DFT results

| Formula | Symmetry | Case | Theory | Average volume per atom [Å³/atom] | experiment |
|---|---|---|---|---|---|
| In2GaAlSb4 | Pmm2 | -3% uniaxial strain along [010] | DFT-r2SCAN | 32 | - |
| tetragonal PbTiO3 | P4mm | - | DFT-PBE | 14 | volume 12.68 Å³/atom (298 K, diffraction) |
| rock-salt MgO | - | at a pressure of 20 GPa | DFT-r2SCAN | 8 | MgO (Fm-3m) at ambient pressure: volume 9.34 Å³/atom (diffraction) |
| Mg2N4SiSn | I-4 | -2% (001) biaxial strain | DFT-PBEsol | 12 | - |
| MgO2Zn | P3m1 | +1% (0001) biaxial strain | PBE+D3 | 12 | - |
| petedunnite (CaO6Si2Zn) | C2/c | - | r2SCAN+rVV10 | 11 | volume 11.10 Å³/atom (298 K, diffraction) |
| CGeSi2 | P-4m2 | -1% (001) biaxial strain | GFN1-xTB (tight binding) | 16 | - |
| Si2VZr | Pmmm | - | PET-MAD-S 1.6 (machine-learned potential) | 16 | - |
| NbO6Sr2Zr | P4/mmm | at a pressure of 3 GPa | PET-MAD-S 1.6 (machine-learned potential) | 13 | - |
| diamond (C) | - | uniaxial [001] strain of -3% | LCBOP (force field) | 6 | unstrained C (Fd-3m): volume 5.67 Å³/atom (323 K, diffraction) |
| NW | Fm-3m | - | PW91 | 10 | NW (P-6m2): volume 10.23 Å³/atom (diffraction) |
| Ru3Ta | Pm-3m | - | vdW-DF-C09 | 14 | - |